DFT results

MACE-MPA-0+D3(BJ) (machine-learned potential) gives wurtzite AlN (P6$_3$mc) (+1.2% [1$\bar{1}$00] uniaxial strain) a volume per atom of 10 Å^3/atom. Measurements on unstrained AlN (P63mc) find a volume of 10.43 Å³/atom (diffraction).

LDA gives Na4H3Cl (Pm-3m) a volume per atom of 16 Å^3/atom.

LDA gives alpha-ClCs a volume per atom of 31 Å^3/atom. When it is measured, the volume is 34.84 Å³/atom (diffraction).

EAM (force field) predicts that AlTi$_3$ (P6$_3$/mmc) has a volume per atom of 17 Å^3/atom. Experimentally, it has a volume of 16.72 Å³/atom (300 K, diffraction).

Tersoff (force field) gives cubic AsGa (+3% [001] uniaxial strain) a volume per atom of 23 Å^3/atom. Measurements on unstrained AsGa (F-43m) find a volume of 22.59 Å³/atom (diffraction).

PBEsol predicts that InNaSe$_2$ (R$\bar{3}$m) (at 1 GPa) has a volume per atom of 23 Å^3/atom. As measured, InNaSe2 (R-3m) at ambient pressure has a volume of 23.79 Å³/atom (diffraction).

PET-OMat-S (machine-learned potential) predicts that half-Heusler LuPtSb (F$\bar{4}$3m) has a volume per atom of 23 Å^3/atom.

PBE gives sphalerite-type CdTe (at 4.5 GPa) a volume per atom of 33 Å^3/atom. When CdTe (F-43m) at ambient pressure is measured, the volume is 34.01 Å³/atom (diffraction).

r2SCAN predicts that β-N$_3$Na has a volume per atom of 14 Å^3/atom.

PBEsol predicts that N$_4$Ti$_3$Zr (Pm$\bar{3}$m) has a volume per atom of 10 Å^3/atom.

r2SCAN gives C$_2$SiZr (R3m) a volume per atom of 14 Å^3/atom.

MACE-MPA-0 (machine-learned potential) predicts that AuGa$_2$ (Fm$\bar{3}$m) (at 5 GPa) has a volume per atom of 19 Å^3/atom. When AuGa2 (Fm-3m) at ambient pressure is measured, the volume is 18.57 Å³/atom (diffraction).

PBE gives rock-salt CaS (Fm-3m) (-1.5% biaxial strain in the (001) plane) a volume per atom of 23 Å^3/atom. As measured, unstrained CaS (Fm-3m) has a volume of 23.03 Å³/atom (diffraction).

PET-OMat-S+D3(BJ) (machine-learned potential) gives rock-salt BaTe (+2% isotropic strain within the (110) plane) a volume per atom of 44 Å^3/atom. As measured, unstrained BaTe (Fm-3m) has a volume of 42.62 Å³/atom (diffraction).

PET-OMAD-S (machine-learned potential) predicts that rutile O$_2$Sn (Pnnm before geometry optimization) has a volume per atom of 12 Å^3/atom. In experiments on it, the volume is 11.97 Å³/atom (diffraction).

LDA predicts that KTaO3 (Pm-3m) has a volume per atom of 12 Å^3/atom. In the lab, it shows a volume of 12.69 Å³/atom (298 K, diffraction).

GFN1-xTB (tight binding) gives fcc Cu (+1% [111] uniaxial strain) a volume per atom of 14 Å^3/atom. In the lab, unstrained Cu (Fm-3m) shows a volume of 11.79 Å³/atom (293 K, diffraction).

PBE predicts that D022 Al$_3$Nb (at 5 GPa) has a volume per atom of 15 Å^3/atom.

r2SCAN predicts that AgCuIrRu (P4mm) has a volume per atom of 14 Å^3/atom.

LDA predicts that Os$_3$RuSi$_4$ (Im$\bar{3}$m) has a volume per atom of 12 Å^3/atom.

PBEsol predicts that CsF$_4$Na$_3$ (Pm$\bar{3}$m) has a volume per atom of 18 Å^3/atom.

PBE predicts that CdHg$_3$S$_4$ (Cm) has a volume per atom of 27 Å^3/atom.

PBE gives AlN$_2$Sc (P4/mmm) a volume per atom of 10 Å^3/atom.

AM05 gives AlBPSb (P3m1) a volume per atom of 19 Å^3/atom.

MS2 predicts that CuAu-ordered AsGa$_2$Sb (P$\bar{4}$m2) has a volume per atom of 26 Å^3/atom.

PET-OMAD-S (machine-learned potential) gives alpha-AgGaO$_2$ (R$\bar{3}$m) a volume per atom of 12 Å^3/atom. Measurements on AgGaO2 (Pna21) find a volume of 13.59 Å³/atom (293 K, diffraction).

PBE gives SrMgO2 (P4/mmm) a volume per atom of 14 Å^3/atom.

PBEsol predicts that Al$_3$As$_2$P (P3m1) has a volume per atom of 22 Å^3/atom.

r2SCAN gives T2-Al$_2$C$_2$Mg a volume per atom of 11 Å^3/atom. When it is measured, the volume is 11.49 Å³/atom (298 K, diffraction).

LDA predicts that HgMgSe$_2$ (P$\bar{4}$m2) has a volume per atom of 27 Å^3/atom.

optB88-vdW predicts that GeTa (P6$_3$/mmc) has a volume per atom of 22 Å^3/atom.

LDA predicts that AlAs$_3$Ga$_2$ (I$\bar{4}$m2) has a volume per atom of 22 Å^3/atom.